Calculated properties

1. LiAgF2 in R-3m, under uniaxial strain of -2% in the [1-100] direction: GGA-PBE (remark: doubtful) hole effective mass mh* harmonically averaged over directions 1.117 m0
2. titanium nitride: MACE-MPA-0 (machine-learned potential) Voigt–Reuss–Hill shear modulus 163.9 GPa, Young's modulus (Voigt–Reuss–Hill average) 401.4 GPa, C11 542.8 GPa, C12 92.23 GPa, C44 132.3 GPa, Voigt-Reuss-Hill Poisson ratio ν_VRH 0.224 [lab value: shear modulus = 192 GPa (cubic), Young's modulus = 343 GPa, C11 = 625 GPa (cubic), C12 = 165 GPa (cubic), C44 = 170 GPa (cubic), Poisson's ratio = 0.22]
3. ScTaPd6 in P4/mmm, under uniaxial strain of +4.5% in the [001] direction: GGA-PBEsol (remark: doubtful) density of electronic states g(E) within roughly 0.2 eV on either side of the Fermi level 0.227 states/eV per atom
4. In4GaAlN6 in P3m1: GGA-PBE (remark: doubtful: it includes the strain energy of another functional's geometry) formation enthalpy -0.12 eV atom⁻¹
5. lead zirconate in Amm2: MS2 calculated lowest direct bandgap 2.938 eV
6. LaFeO3 in R-3c, spins ferromagnetic: WC density of electronic states g(E) within roughly 0.2 eV on either side of the Fermi level 0.567 states/eV per atom, degree of spin polarisation around EF -61.27 %, highest spin magnetic moment among all atomic sites 2.486 μB [lab value: LaFeO3 (Pnma): ordered moment = 4.6 μB (for Fe)]
7. LiC in Immm, under uniaxial strain of +3% in the [001] direction: PET-MAD-S 1.6 (machine-learned potential) strain energy 2.548 meV/atom, uniaxial tensile stress (negative in compression) 2.333 GPa
8. Mo3Cr3Si2 in R32, +3% uniaxial strain along [0001], other dimensions held: CHGNet 0.3.0 (machine-learned potential) strain energy 10.46 meV/atom, uniaxial tensile stress (negative in compression) 7.951 GPa
9. Mn3CoB4 in Pm: GGA-PBEsol ⟨dNN⟩ (Mn site, 7-fold coordination) 2.143 Å
10. BiTaSe4 in Cmmm: PW91 (remark: doubtful: it includes the strain energy of another functional's geometry) formation enthalpy -0.35 eV atom⁻¹
11. Mo6AlSi in Pm-3: r²SCAN (remark: doubtful: it includes the strain energy of another functional's geometry) formation enthalpy -0.30 eV atom⁻¹
12. NiAl7 in I4/mmm, under biaxial strain of +2.4% in the (001) plane: PET-OMAD-S (machine-learned potential) wavenumber of the lowest-lying optical phonon at the Brillouin zone centre (negative if imaginary) 52.77 cm^-1
13. Sn2CSiO8 in Cmmm: r²SCAN calculated lowest direct bandgap 0.703 eV
14. PrPt4In in F-43m, +1.5% biaxial strain in the (001) plane, other dimensions held: GGA-PBEsol mean NN distance 2.839 Å, shortest Pr–X distance (X in the first shell) 3.151 Å, longest Pr bond length in the first coordination shell 3.312 Å
15. vanadium diselenide in Pa-3: DFT-LDA density of electronic states g(E) within roughly 0.4 eV on either side of the Fermi level 0.862 states/eV per atom, degree of spin polarisation around EF 19.08 %, highest spin magnetic moment among all atomic sites 2.146 μB
16. PbY2ZrO6 in I-42m: SevenNet-l3i5 (machine-learned potential) (remark: without LO-TO splitting) highest optical phonon frequency at Γ 697 cm^-1
17. InAlO3 in R3c: WC (remark: doubtful: it includes the strain energy of another functional's geometry) formation enthalpy -2.37 eV atom⁻¹
18. BaPbZrSnO6 in P4mm, pressurized to 5 GPa: GGA-PBEsol cell volume per atom 13.7 Å3/atom
19. chalcopyrite In0.5Ga0.5P, under biaxial strain of +3% in the (001) plane: rev-vdW-DF2 calculated lowest direct bandgap 0.652 eV [lab value: unstrained In0.5Ga0.5P (alloy, F-43m): band gap = 1.85 eV (direct)]
20. ordered Zr0.5Ti1.5VN3 in Pmm2, under biaxial strain of +0.8% in the (001) plane: GGA-PBEsol longest N bond length in the first coordination shell 2.219 Å, εzz (z normal to the (001) plane) -0.547 %
21. Hf3Pt in P63/mmc, at 5 GPa: GGA-PBEsol density of electronic states g(E) within roughly 0.2 eV on either side of the Fermi level 1.003 states/eV per atom
22. Ti3Hf2C2N3 in I4/mmm, under biaxial strain of +1.6% in the (001) plane: GGA-PBE εzz (z normal to the (001) plane) -0.631 %
23. TiMoSe4 in P-3m1: GGA-PBE density of electronic states g(E) within roughly 0.2 eV on either side of the Fermi level 0.373 states/eV per atom
24. Sc2BN3 in I4/mmm: PET-MAD-S 1.6 (machine-learned potential) (remark: without LO-TO splitting) highest optical phonon frequency at Γ 1083 cm^-1